First-principles data

compound  space group  system  measured  functional  remark  result
Li2IrO3  C2/m  +1% uniaxial strain along [001]  -  vdW-DF-cx  -  volume 13.0 Å³/atom
CuNi7  Fm-3m  -  -  GGA-PBEsol  -  elastic constant C44 142.9 GPa; largest spin moment on one atom 0.626 μB; Poisson's ratio (Hill average) 0.307; longitudinal speed of sound in a polycrystal 6.117 km/s; transverse speed of sound in a polycrystal 3.229 km/s; elastic Debye temperature 491.1 K
Hf₂TaMoSi₄  Pmm2  -  -  SevenNet-l3i5 (machine-learned potential)  doubtful: it relaxed to a cell whose proportions differ from the given one's by over 8%  lowest optical phonon at the zone centre (negative if imaginary) 56.37 cm⁻¹
SiS₂  P6₃/mmc  -  SiS2 (I-42d): volume 21.34 Å³/atom (diffraction)  PET-MAD-S 1.6 (machine-learned potential)  -  volume 38.0 Å³/atom
TaTi₃Se₈  P3̄m1  +3.6% equibiaxial strain in (0001)  -  r²SCAN  -  density of states within about 0.4 eV of the Fermi level 0.342 states/eV per atom
Si₅C₄Ge  R3m  -  -  GGA-PBEsol  -  volume 11.9 Å³/atom
Cu3Au-type TiZn₃  -  +2% strain along the [110] axis, no transverse cell relaxation  -  WC  -  computed band gap 0.00 eV
Ge2SbGaTe5  P3m1  -  -  GGA-PBE  -  density of states within about 0.2 eV of the Fermi level 0.280 states/eV per atom